DFT results

According to optB88-vdW, beta-potassium borohydride has a lattice constant a of 4.646 Å and a lattice constant c of 6.508 Å. Measurements on KBH4 (P42/nmc) find a = 4.7, c = 6.598 Å (10 K, X-ray powder diffraction).
According to r2SCANh, rock-salt PbTe (Fm-3m) has a lattice constant a of 6.523 Å. Experimentally, it has a = 6.466 Å.
At the revTPSS level, the barium silver germanide Ba$_4$Ag$_3$Ge$_{20}$ (Pm$\bar{3}$n, No. 223) shows a lattice constant a of 10.823 Å. Measurements on it find a = 10.847 Å (clathrate type I, 298 K).
According to HSE06+D3, RbY(TeO3)2 (Pnma) has a lattice constant a of 13.513 Å, a lattice constant b of 6.043 Å and a lattice constant c of 8.369 Å. Experiment gives it a = 13.728, b = 6.041, c = 8.632 Å (298 K, diffraction, on the paper's own axes).
According to hybrid DFT (HSE06), Pr$_3$Ga$_3$Ge$_2$O$_{10}$S$_3$ (P$\bar{6}$2c, No. 190) has a lattice constant a of 10.115 Å and a lattice constant c of 7.415 Å.
According to HSE06+D3, Bi2I4O13 (P212121) has a lattice constant a of 5.652 Å, a lattice constant b of 12.261 Å and a lattice constant c of 16.688 Å. As measured, it has a = 5.683, b = 12.394, c = 16.849 Å (163 K, diffraction, on the paper's own axes).
At the RPBE level, the europium cadmium phosphide EuCd$_2$P$_2$ (P$\bar{3}$m1, No. 164) shows a lattice constant a of 4.410 Å and a lattice constant c of 7.222 Å. When EuCd2P2 (P-3m1) is measured, a = 4.325, c = 7.177 Å (trigonal CaAl2Si2-type, 298 K, XRD).
At the BEEF-vdW level, chalcopyrite CdSiAs2 (I-42d) shows a lattice constant a of 6.017 Å and a lattice constant c of 11.085 Å. When it is measured, a = 5.883 Å (chalcopyrite, 298 K).
At the OFR2 level, AgBiP$_2$Se$_6$ (R$\bar{3}$, No. 148) shows a lattice constant a of 6.632 Å and a lattice constant c of 40.251 Å. Measurements on it find a = 6.644, c = 39.636 Å (powder X-ray diffraction).
At the B3LYP level, BaSnS2 (P21/c) shows a lattice constant a of 6.289 Å, a lattice constant b of 12.862 Å, a lattice constant c of 6.417 Å and a cell angle β of 92.59 degrees. Experimentally, BaSnS2 (P21/c) has a = 6.092, b = 12.162, c = 6.246 Å (monoclinic, P21/c setting, powder XRD, on the paper's own axes).
At the RPBE level, hexagonal holmium manganite (P6$_3$cm, No. 185) shows a lattice constant a of 6.197 Å and a lattice constant c of 11.555 Å. Experimentally, HoMnO3 (P63cm) has a = 6.134, c = 11.41 Å (hexagonal, LuMnO3 type, prepared at 1400 °C, air-quenched).
According to PBE0, Na$_2$Ti$_2$Sb$_2$O (I4/mmm, No. 139) has a lattice constant a of 4.204 Å and a lattice constant c of 16.437 Å. Experimentally, Na2Ti2Sb2O (I4/mmm) has a = 4.144, c = 16.561 Å (anti-K2NiF4 type).
At the r2SCAN+rVV10 level, KAg2PS4 (I-42m) shows a lattice constant a of 6.625 Å and a lattice constant c of 8.053 Å. When it is measured, a = 6.598, c = 8.155 Å (single crystal, 293 K, single-crystal X-ray diffraction).
At the r2SCAN0 level, the strontium tin selenide Sr$_2$SnSe$_5$ (P2$_1$2$_1$2, No. 18) shows a lattice constant a of 12.099 Å, a lattice constant b of 16.708 Å and a lattice constant c of 8.717 Å. When it is measured, a = 12.028, b = 16.541, c = 8.611 Å (293 K, diffraction, on the paper's own axes).
At the r2SCAN+rVV10 level, kesterite copper zinc germanium selenide shows a lattice constant a of 5.573 Å and a lattice constant c of 11.058 Å. When it is measured, a = 5.608, c = 11.037 Å.
According to rVV10, cubic BaZrO3 (Pm-3m) has a lattice constant a of 4.242 Å. When it is measured, a = 4.188 Å (powder X-ray diffraction).